1. K4SnSiO6 (space group P21/m): PBEsol (remark: doubtful) mh* (harmonic average over directions) 1.999 m₀
2. β-HfNI, 2D sheet, 2 layers: r²SCAN mh* (harmonic average over directions) 0.439 m₀
3. Cu3VSeS3 (space group No. 160): PBEsol mh* (harmonic average over directions) 0.693 m₀
4. Sr2CaF6 (space group No. 164): PBEsol mh* (harmonic average over directions) 2.963 m₀
5. Ge2SnSiO8 (space group No. 1): LDA (remark: doubtful) mh* (harmonic average over directions) 3.687 m₀
6. BaSrTiSnO6 (space group No. 47): PBE mh* (harmonic average over directions) 1.134 m₀
7. 3R-MoS2 (space group No. 160): PBE+D3(BJ) mh* (harmonic average over directions) 0.682 m₀; vs observed: MoS2 (2H, P63/mmc): hole mass 0.8 m_e (in the basal plane, 20 K, ARPES)
8. Na4MgCdCl8 (space group No. 10): TPSS mh* (harmonic average over directions) 1.596 m₀
9. As4S2Se2BrCl3 (space group Pm): PBE+D3(BJ) (remark: doubtful) mh* (harmonic average over directions) 1.116 m₀
10. Hf2SnO6, sheet: PBE (remark: doubtful) mh* (harmonic average over directions) 3.670 m₀
11. Cs2Pt3S4 (space group No. 69): PBE mh* (harmonic average over directions) 2.148 m₀
12. RbAgB2F8 (space group No. 38): PBEsol (remark: doubtful) mh* (harmonic average over directions) 5.052 m₀
13. HfZr2O6 (space group No. 5): WC (remark: doubtful) mh* (harmonic average over directions) 1.940 m₀
14. CaNi2O4 (space group No. 88): r²SCAN mh* (harmonic average over directions) 2.084 m₀, max. atomic spin moment ms 0.849 μB
15. W2Mo2Se3STe4, 2D sheet: GLLB-SC (remark: doubtful) mh* (harmonic average over directions) 0.659 m₀
16. K5Sr2Sb3 (space group No. 139): PBEsol (remark: doubtful) mh* (harmonic average over directions) 0.513 m₀